compound; symmetry; system; experimental value; functional; remark; result
MnPtS2; R-3m; spins alternating (0001) planes; -; mBEEF; -; "density of states within about 0.4 eV of the Fermi level 0.463 states/eV per atom; largest spin moment on one atom 2.142 μB"
Nb3Co2Al3; P-62m, #189; -; -; HSE06 hybrid DFT; -; "density of states within about 0.2 eV of the Fermi level 0.267 states/eV per atom; spin polarisation near the Fermi level 29.91 %; largest spin moment on one atom 1.443 μB"
CuFeF4; Pbcn; -; -; r2SCAN meta-GGA; -; calculated gap between filled and empty bands at the mesh's k-points, which can be wider than the band gap (0 if under 0.1 eV) 0.00 eV
MgLi2SiSe4; I-42m; -; -; PET-MAD-S 1.6 (machine-learned potential); -; volume 23.4 Å³ per atom
Bi2CF2; P-3m1, #164; lattice fixed to that of Y2CF2; -; SevenNet-0 (machine-learned potential); -; "elastic constant C44 52.46 GPa; Poisson's ratio (Hill average) 0.394; longitudinal speed of sound in a polycrystal 4.057 km/s; transverse speed of sound in a polycrystal 1.699 km/s; elastic Debye temperature 231.4 K"
CrO2; R3m; on the lattice of MoO2; -; PBEsol+DMFT; -; "largest lasting moment of a d shell in the paramagnet 0.375 μB; largest instantaneous moment of a d shell 1.883 μB; mass enhancement of the quasiparticles 1.841"
Ti4NbMo3Fe4; P2/m, #10; -; -; DFT (PBEsol); -; volume 14.3 Å³ per atom
lacunar spinel V4GaS8; F-43m, #216; -; volume = 17.34 Å³/atom (diffraction); DFT (PBEsol); -; volume 16.5 Å³ per atom
HfTiGe2O8; Imm2, #44; -; -; r2SCAN meta-GGA; -; calculated smallest direct gap 2.118 eV
SrZn2F6; C2/m, #12; -; -; DFT (PBEsol); -; volume 14.6 Å³ per atom
Cs2BaSrTe2F2; P4mm, #99; at 1.5 gigapascals; -; SCAN0; -; calculated band gap 2.65 eV
CsTl2NbTe4; I-42m, #121; -; -; HSE06 hybrid DFT; -; calculated smallest direct gap 2.344 eV
yttrium niobate; I4_1/amd, #141; -; YNbO4 (C2/c): band gap = 4.1 eV; DFT (PBEsol); -; calculated band gap 4.07 eV
aluminium arsenate; C222_1, #20; (001) biaxial strain, ε = -3%; -; SevenNet-l3i5 (machine-learned potential); -; "energy relative to the unstrained cell 3.969 meV/atom; mean in-plane stress, positive in tension -1.333 GPa"
YIn2Ga2N5; Immm, #71; -; -; MACE-MPA-0 (machine-learned potential); -; volume 12.1 Å³ per atom
ordered Sn0.625Si0.375; P-4m2, #115; -; -; DFT (PBEsol); -; volume 28.6 Å³ per atom
rhombohedral perovskite lanthanum gallate; -; -; -; HSE06+BSE; -; refractive index at 589 nm with excitons 2.178
MoPd4; R-3m, #166; -; -; EAM (force field); -; bulk modulus 152 GPa
VNiGa; P6_3/mmc, #194; -; -; rMS-RPBEl; -; energy of formation -0.33 eV per atom
Sn2TiS3Te3; P3m1; on the lattice of Sn2ZrS3Te3; -; PBEsol+DMFT; -; calculated band gap 0.00 eV
Ti7Co; Im-3m; -; -; DFT (PBEsol); -; energy of formation 0.01 eV per atom
La3Li2Sn2; Immm; -; -; r2SCAN meta-GGA; -; longest distance from Sn to its first shell of neighbours 2.735 Å
SnTiSe3Te; Cm; -; -; HSE06 hybrid DFT; doubtful: it includes the strain energy of another functional's geometry; energy of formation -0.69 eV per atom
NiPt3O8; P-3m1, #164; -; -; r²SCAN+rVV10; -; "lattice constant a 6.095 Å; lattice constant c 4.108 Å; density 9.698 g/cm³; mean distance to the nearest neighbour 1.956 Å; shortest distance from Ni to its first shell of neighbours 1.912 Å; longest distance from Ni to its first shell of neighbours 1.912 Å"
SrAgPb; P-62m, #189; -; -; PET-MAD-S 1.6 (machine-learned potential); doubtful: it relaxed to a cell whose proportions differ from the given one's by over 8%; volume 28.7 Å³ per atom
C10H12Br2CuN4O2; P-1, #2; -; -; rVV10; without LO-TO splitting; top optical phonon 3132 cm⁻¹
ordered Cd0.4Hg0.6S; R3m, #160; +2.4% [1-100] uniaxial strain, lateral dimensions fixed; -; PET-MAD-S 1.6 (machine-learned potential); -; "energy relative to the unstrained cell 3.685 meV/atom; uniaxial stress, positive in tension 1.891 GPa"
bismuth niobate; Cmc2_1, #36; +2% strain applied along the [010] axis; -; r2SCAN meta-GGA; doubtful; mean electron mass 1.07 electron masses
NaFeP; P4/nmm; at 4.5 GPa; -; vdW-DF-cx; -; density of states within about 0.2 eV of the Fermi level 0.442 states/eV per atom
Sc4AsSe3; Cmmm; -; -; HSE06 hybrid DFT; -; density of states within about 0.2 eV of the Fermi level 0.395 states/eV per atom
Al2LiAgO4; P-6m2; -; -; r2SCAN meta-GGA; -; "density 4.665 g/cm³; mean distance to the nearest neighbour 1.878 Å; lattice constant a 2.872 Å; lattice constant c 11.60 Å; mean distance from the Li site to its 2 nearest neighbours 1.758 Å"
Ag4SbBi; F-43m, #216; -; -; SevenNet-l3i5 (machine-learned potential); -; lowest optical phonon at the zone centre (negative if imaginary) -33.38 cm⁻¹